Formula	Symmetry	System	Theory	Remark	Result	measured
Sn2BiTaO6	I4/m	-	DFT-LDA	-	hole effective mass (harmonic mean over directions) 0.456 m_0	-
Mn2AlSb	P21	at the lattice parameters of Mn2AlAs	LAK	-	total magnetic moment per atom 1.18 μB per atom	-
GaAlP2	P-4m2	(001) plane strained biaxially by +1.5%	MACE-MPA-0 (machine-learned potential)	-	strain energy per atom 3.331 meV per atom; average in-plane stress (tensile positive) 1.696 GPa	-
Cd2Mn3O8	C2/m	-	GGA-PBEsol	-	mean distance between the cadmium site and the 5 closest atoms 2.275 Å	-
rock-salt copper monoxide	-	under 16 GPa	GGA-PBE	without LO-TO splitting	highest Γ-point phonon frequency 415 cm^-1	CuO (monoclinic (tenorite), C2/c) at ambient pressure: highest zone-centre phonon = 625 cm⁻¹ (powder, 300 K, Raman spectroscopy)
alpha-elemental tin	Fd-3m	under 0.5 GPa	GGA-PBE	-	density of states within about 0.4 eV of the Fermi energy 0.111 states/eV per atom	-
HfMoO5	C2/m	-0.8% uniaxial strain along [100]	GGA-PBEsol	-	theoretical minimum vertical band gap 1.919 eV	-
Ba4TiSn3O12	Im-3m	-	SevenNet-0 (machine-learned potential)	-	formation enthalpy -2.46 eV/atom	-
strontium titanium oxide	P4mm	-	GGA-PBE	-	formation enthalpy -3.12 eV/atom	SrTiO3 (cubic, Pm-3m): formation enthalpy = -1670.7 kJ/mol (298 K)
FePdCo2	I4/mmm	at the lattice parameters of FePdPt2	GGA-PBEsol	-	density of states within about 0.2 eV of the Fermi energy 1.235 states/eV per atom; mean Fermi speed 2.758 10⁵ m/s; degree of spin polarisation around EF -74.42 %; maximum atom-resolved spin moment 2.949 μ_B	-
Li2TaNbO6	R-3	(0001) plane strained biaxially by -2%	GGA-PBE	-	theoretical minimum vertical band gap 3.063 eV	-
WMoS4	P-6m2	-	r2SCAN+rVV10	-	theoretical minimum vertical band gap 1.667 eV	WMoS4 (alloy, P63/mmc): smallest direct gap = 1.85 eV (photoluminescence)